DFT results

monoclinic Ti3Zr2N5 (C2/m) (-0.75% biaxial strain in the (001) plane) was studied in DFT (PBE), where its distance from titanium to the furthest atom in its first coordination sphere equals 2.214 angstrom and its out-of-plane strain normal to (001) equals 0.462 %.
Within HSE06+D4, a two-dimensional (2D) nanosheet of Bi2Te3 (+2.25% biaxial strain in its plane) is found to have a valence band maximum below the vacuum level of 5.94 eV.
Within DFT (PBE), rutile HfO2 (P42/mnm) is found to have an atomic volume of 12.8 Å^3/atom. In the lab, HfO2 (P21/c) shows a volume of 11.53 Å³/atom (diffraction).
Within DFT (PBEsol), CaC2-III is found to have a total-energy difference E − E_I4/mmm of -5.34 meV atom⁻¹.
HT-clinoenstatite MgSiO3 (+0.5% uniaxial strain along [100]) was studied in DFT (PBE), where its static dielectric constant κ equals 7.0. Measurements on unstrained MgSiO3 (phase not stated) find a static permittivity of 6 (ceramic, at 1 MHz).
orthorhombic P (Cmce) was studied in PBE+D3(BJ), where its distance from phosphorus to the furthest atom in its first coordination sphere equals 2.252 angstrom.
SnGeSi6 (R3m) (+3.6% biaxial strain in the (0001) plane) was studied in DFT (PBE), where its atomic volume equals 23.8 Å^3/atom.
Within DFT (PBEsol), nickeline (NiAs) (P63/mmc) is found to have an atomic volume of 13.9 Å^3/atom. In experiments on NiAs (P63/mmc), the volume is 14.07 Å³/atom (diffraction).
SnF4 (I4/mmm) was studied in PBE+D3(BJ), where its atomic volume equals 13.8 Å^3/atom. When it is measured, the volume is 13.01 Å³/atom (diffraction).
FePdB (Ima2) was studied in DFT (LDA), where its DOS near EF (about ±0.2 eV) equals 0.704 states/eV per atom, its spin polarization near the Fermi level equals -43.29 % and its highest spin magnetic moment among all atomic sites equals 2.270 μB.
CsCl-type NiMn was studied in DFT (r2SCAN) (remark: not the ground state), where its DOS near EF (about ±0.4 eV) equals 0.580 states/eV per atom, its spin polarization near the Fermi level equals 3.01 % and its highest spin magnetic moment among all atomic sites equals 3.868 μB.
tetragonal HfZrO4 (P4/mmm) was studied in MACE-MPA-0 (machine-learned potential) (remark: without LO-TO splitting), where its highest phonon wavenumber at q = 0 (without LO–TO splitting) equals 662 cm-1.
tetragonal Pb2LiCsCl6 (P4/mmm) was studied in PET-OMat-S (machine-learned potential), where its lowest ω_opt(Γ) (< 0 if imaginary) equals -179.5 cm-1.
orthorhombic Hf2BiKO6 (Pmm2) (+3% uniaxial strain along [010]) was studied in DFT (PBE) (remark: doubtful), where its mh* (harmonic average over directions) equals 1.819 m0.
monoclinic Ni7PdGe4Si4 (Pm) (+2.25% biaxial strain in the (001) plane, other dimensions held) was studied in DFT (r2SCAN), where its DOS near EF (about ±0.4 eV) equals 0.318 states/eV per atom, its strain energy equals 13.12 meV atom⁻¹ and its mean biaxial stress (tension positive) equals 6.759 GPa.
Within DFT (PBEsol), trigonal NiMn2S2Se (P3m1) (+2% biaxial strain in the (11-20) plane) is found to have an atomic volume of 15.4 Å^3/atom.